Calculated properties

Task: estimate the PBEsol result for Ta8Hg (I4/mmm) (remark: without LO-TO splitting).
Answer: highest zone-center phonon 183 cm⁻¹

Task: estimate the PET-OMat-S (machine-learned potential) result for AlCoZnZr (F4̄3m, no. 216) (remark: without LO-TO splitting).
Answer: highest zone-center phonon 262 cm⁻¹

Q: What does PBEsol give for KAuO2 (C2/m) (remark: without LO-TO splitting)?
A: The highest zone-center phonon is 586 cm⁻¹.

Task: estimate the HSE06 result for MgCdGe2As4 (I-4) (remark: without LO-TO splitting).
Answer: highest zone-center phonon 294 cm⁻¹

Task: estimate the r2SCAN result for Ga₂O₃ (Ia3̄, no. 206) (remark: without LO-TO splitting).
Answer: highest zone-center phonon 724 cm⁻¹
When Ga2O3 (monoclinic beta, C2/m) is measured, the highest zone-centre phonon is 766.7 cm⁻¹ (single crystal, 300 K, Raman scattering).

Q: What does PBEsol give for hexagonal LiO (P6₃/mmc, no. 194) (+0.8% (101̄0) biaxial strain) (remark: without LO-TO splitting)?
A: The highest zone-center phonon is 823 cm⁻¹.
Experimentally, unstrained LiO (P63/mmc) has a highest zone-centre phonon of 790 cm⁻¹ (powder, Raman).

Task: estimate the SevenNet-l3i5 (machine-learned potential) result for WO₃ (Pm3̄m, no. 221) (+3.6% (111) biaxial strain, out-of-plane dimension fixed) (remark: without LO-TO splitting).
Answer: highest zone-center phonon 508 cm⁻¹

Q: What does PBEsol give for OI-HfO₂ (remark: without LO-TO splitting)?
A: The highest zone-center phonon is 769 cm⁻¹.
Experiment gives HfO2 (P21/c) a highest zone-centre phonon of 773 cm⁻¹ (Raman scattering).

Task: estimate the HSE06 result for Sn₂RbCsO₃ (R3̄m, no. 166) (remark: without LO-TO splitting).
Answer: highest zone-center phonon 697 cm⁻¹

Q: What does PBEsol give for Ti₂Te (P6₃/mmc, no. 194) (same cell size and shape as Pt₂Te) (remark: without LO-TO splitting)?
A: The highest zone-center phonon is 282 cm⁻¹.

Task: estimate the MACE-MPA-0 (machine-learned potential) result for V₃CN₂ (Amm2, no. 38) (remark: without LO-TO splitting).
Answer: highest zone-center phonon 626 cm⁻¹

Q: What does r²SCAN+D3(BJ)-ATM give for ZnCdMg₂Te₄ (Pmm2, no. 25) (applied [010]–[100] shear of +3.38%) (remark: without LO-TO splitting)?
A: The highest zone-center phonon is 270 cm⁻¹.

Task: estimate the PBEsol result for AsGa₂Al₂N₅ (R3m, no. 160) (same cell size and shape as InGa₂Al₂N₅) (remark: without LO-TO splitting).
Answer: highest zone-center phonon 729 cm⁻¹

Q: What does Stillinger-Weber (force field) give for ordered Cd₀.₂₅Zn₀.₇₅Se (P4̄m2, no. 115) (+0.75% (110) biaxial strain) (remark: without LO-TO splitting)?
A: The highest zone-center phonon is 326 cm⁻¹.

Task: estimate the PET-OMAD-S (machine-learned potential) result for NbW₃Si₈ (P4/mmm, no. 123) (remark: without LO-TO splitting).
Answer: highest zone-center phonon 423 cm⁻¹

Q: What does PBEsol give for CaNi2AgZn2 (P-3m1) (remark: without LO-TO splitting)?
A: The highest zone-center phonon is 231 cm⁻¹.

Q: What does PET-MAD-S 1.6 (machine-learned potential) give for Ba3SrGa4Si4 (P-6m2) (-0.75% uniaxial strain along [0001]) (remark: without LO-TO splitting)?
A: The highest zone-center phonon is 353 cm⁻¹.

Q: What does SevenNet-0 (machine-learned potential) give for CdZnBe₂Se₄ (Pc, no. 7) (remark: without LO-TO splitting)?
A: The highest zone-center phonon is 493 cm⁻¹.

Q: What does PBEsol give for Al₃NiPtCu (P4mm, no. 99) (remark: without LO-TO splitting)?
A: The highest zone-center phonon is 370 cm⁻¹.

Q: What does PBEsol give for Zn₃Hg₃Mg₂Te₈ (P3m1, no. 156) (remark: without LO-TO splitting)?
A: The highest zone-center phonon is 277 cm⁻¹.

Q: What does HSE06 give for CdSc2ZrO (P4/mmm) (remark: without LO-TO splitting)?
A: The highest zone-center phonon is 488 cm⁻¹.

Task: estimate the rVV10 result for BN (Fmm2) (+1.5% shear strain between [100] and [010]) (remark: without LO-TO splitting).
Answer: highest zone-center phonon 1323 cm⁻¹
Measurements on unstrained BN (hexagonal, AA' stacking, P63/mmc) find a highest zone-centre phonon of 1366 cm⁻¹ (Raman spectroscopy).

Task: estimate the HSE06 result for PbCs₂Cl₂At₂ (I4/mmm, no. 139) (at a pressure of 1.5 GPa) (remark: without LO-TO splitting).
Answer: highest zone-center phonon 149 cm⁻¹

Task: estimate the r2SCAN result for In₄HgAs₄Se (R3m, no. 160) (remark: without LO-TO splitting).
Answer: highest zone-center phonon 224 cm⁻¹

Task: estimate the SevenNet-l3i5 (machine-learned potential) result for ordered ZnS₀.₈Se₀.₂ (R3m, no. 160) (remark: without LO-TO splitting).
Answer: highest zone-center phonon 310 cm⁻¹

Q: What does r2SCAN give for V₂PbO₆ (C2/m, no. 12) (remark: without LO-TO splitting)?
A: The highest zone-center phonon is 978 cm⁻¹.

Q: What does r2SCAN give for TeSe₃O (P1, no. 1) (+1% (010) biaxial strain) (remark: without LO-TO splitting)?
A: The highest zone-center phonon is 694 cm⁻¹.

Q: What does vdW-DF3-opt1 give for Co2PtPdSi2 (P4mm) (remark: without LO-TO splitting)?
A: The highest zone-center phonon is 430 cm⁻¹.

Q: What does MACE-MPA-0 (machine-learned potential) give for Sn₅SSe₂Te₂ (R3m, no. 160) (remark: without LO-TO splitting)?
A: The highest zone-center phonon is 187 cm⁻¹.

Q: What does HSE06 give for scheelite-type ScVO4 (I41/a) (remark: without LO-TO splitting)?
A: The highest zone-center phonon is 868 cm⁻¹.
As measured, ScVO4 (I41/a) has a highest zone-centre phonon of 826.1 cm⁻¹ (powder, Raman).

Q: What does PET-OMat-S+D3(BJ) (machine-learned potential) give for H₃SBr (R3m, no. 160) (+3% [11̄00] uniaxial strain) (remark: without LO-TO splitting)?
A: The highest zone-center phonon is 2106 cm⁻¹.

Task: estimate the MACE-MPA-0 (machine-learned potential) result for Sn₂AlPtBa (Imm2, no. 44) (same cell size and shape as BaPtInSn₂) (remark: without LO-TO splitting).
Answer: highest zone-center phonon 166 cm⁻¹